{"formula": "Ni3InGa2", "sg": "P6/mmm", "xc": "DFT-PBEsol", "atomic volume [Å³/atom]": 15}
{"formula": "Tl₂Sn₂S₅ (thallium tin sulfide)", "sg": "C2/c", "xc": "r²SCAN+rVV10", "atomic volume [Å³/atom]": 26, "experiment": "volume 25.97 Å³/atom (diffraction)"}
{"formula": "scheelite ZrGeO₄", "xc": "DFT-r2SCAN", "atomic volume [Å³/atom]": 10, "experiment": "volume 10.41 Å³/atom (diffraction)"}
{"formula": "Fe6Ga2Al", "sg": "P-3m1", "xc": "DFT-r2SCAN", "atomic volume [Å³/atom]": 12}
{"formula": "Ba₃Hf₂O₇ (barium hafnium oxide)", "sg": "I4/mmm", "xc": "r²SCAN0", "atomic volume [Å³/atom]": 16}
{"formula": "Fe6BC", "sg": "Pmc21", "xc": "DFT-r2SCAN", "atomic volume [Å³/atom]": 10}
{"formula": "CaAcZn₂ intermetallic", "sg": "Fm-3m", "xc": "DFT-r2SCAN", "atomic volume [Å³/atom]": 27}
{"formula": "GaSi₂P", "sg": "R3m", "xc": "DFT-r2SCAN", "atomic volume [Å³/atom]": 20}
{"formula": "Cu₃Mo₂O₉ (copper molybdenum oxide)", "sg": "Pnma", "xc": "r²SCAN+U", "atomic volume [Å³/atom]": 14, "experiment": "volume 13.74 Å³/atom (diffraction)"}
{"formula": "BaMnBiF (barium manganese bismuth fluoride)", "sg": "P4/nmm", "xc": "DFT-r2SCAN", "atomic volume [Å³/atom]": 26}
{"formula": "Pm₆HgS₄ (promethium mercury sulfide)", "sg": "Cmcm", "xc": "r²SCAN+rVV10", "atomic volume [Å³/atom]": 25}
{"formula": "Zn₃TeS₂", "sg": "Imm2", "xc": "DFT-r2SCAN", "atomic volume [Å³/atom]": 22}